Simulation summary

RuSrO₃ (I4/mcm) by GGA-PBEsol → average volume per atom 11.9 A^3/atom; vs lab value: RuSrO3 (Pnma): volume = 12.08 Å³/atom (diffraction)
InBr₂Cl (P1) by r2SCAN+rVV10 → lowest optical-branch frequency at the BZ center (negative for an imaginary mode) 58.92 cm-1
Mo₂W (P4/nmm), on the lattice of TaMo2 by LDA → DOS near E_F (about ±0.2 eV) 0.597 states/eV per atom
PtTa (Cmcm) by HSE → DOS near E_F (about ±0.2 eV) 0.542 states/eV per atom, mean Fermi velocity ⟨v_F⟩ 4.328 10⁵ m/s
Rb₂BrI (R3̄m) by HSE → density 3.346 g cm⁻³, average nearest-neighbor distance 3.568 angstrom, lattice constant a 5.090 angstrom, cell parameter along the c axis 25.06 angstrom, average Rb-site bond length (6 nearest neighbors) 3.607 angstrom
Hg₄ZnMgS₅Se (Cm) by GGA-PBEsol → polycrystalline shear wave velocity 1.644 km s⁻¹, θ_D^el 190.5 K
InRu₂Y₃ (P4/mmm), +1% biaxial strain in the (110) plane by r²SCAN → calculated band-gap energy 0.00 eV
NiTi₂ (I4/mmm), on the lattice of Ti2Pd by EAM (force field) → lowest optical-branch frequency at the BZ center (negative for an imaginary mode) 159.9 cm-1
Al₂Ga₂InSb₅ (R3m) by PBE0 → calculated minimum direct energy gap 1.375 eV
HfTa2C2 (C2/m) by GGA-PBEsol → average volume per atom 13.5 A^3/atom
Hf2S (P63/mmc), +1.2% biaxial strain in the (10-10) plane by HSE12s+SOC (remark: doubtful) → DOS near E_F (about ±0.2 eV) 0.397 states/eV per atom
ZrKCs₂OH₅ (I4mm), -1% uniaxial strain along [100] by GGA-PBEsol → lowest optical-branch frequency at the BZ center (negative for an imaginary mode) -128.7 cm-1, one-third of the trace of the high-frequency dielectric tensor 3.347, static refractive index n(0) averaged over directions 1.829